* TiFeNiAl (F-43m, no. 216), neutral vacant nickel site, calculated in a cell of 32 atoms: PBEsol+DMFT (remark: doubtful: the cell, or its vacuum, may be too small for this result) largest lasting moment of a d shell in the paramagnet 0.757 μB, largest instantaneous moment of a d shell 1.797 μB
* In8N3As5 (Pmm2, no. 25), neutral vacant indium site (site 2 of 5), 32-atom cell, μi = μi(pure element): vdW-DF-cx (remark: doubtful: it includes the strain energy of another functional's geometry) formation energy 3.39 eV
* V3TeSe (Cmcm, no. 63): r2SCAN+rVV10 (remark: doubtful: it includes the strain energy of another functional's geometry) energy of mixing from V3Te2 and V3Se2 in the I4/mmm structure 4.195 meV/atom
* (100)-oriented NdRu2Ge2 surface (I4/mmm, no. 139), 8.4 Å thick film: DFT-r2SCAN mean distance to the nearest neighbour 2.569 Å, distance between the film's outermost nuclei 6.545 Å, shortest distance between two atoms 2.402 Å
* HfNbTi2O8 (Pmm2), neutral Ti vacancy (site 2 of 2), 24-atom cell: DFT-PBEsol density of states within about 0.4 eV of the Fermi level 0.001 states/eV per atom
* (010)-oriented ordered In0.6Ga0.4P0.2As0.8 surface (Cm, no. 8), 8.3 Å thick film: DFT-HSE06 electron affinity 3.68 eV
* BaGe7P12 (R-3, no. 148), phosphorus-site tellurium (site 1 of 2), 1-in-24 replacement: DFT-HSE06 computed widest gap near the Fermi level 1.064 eV, computed gap between filled and empty levels 0.000 eV; vs experiment: undoped BaGe7P12 (R-3): band gap = 1.6 eV (powder, diffuse reflectance)
* TlHSnF6 (P1, no. 1), tin-site antimony, 1-in-4 replacement: DFT-PBEsol net spin moment of the cell 1 μB, largest spin moment on one atom 0.173 μB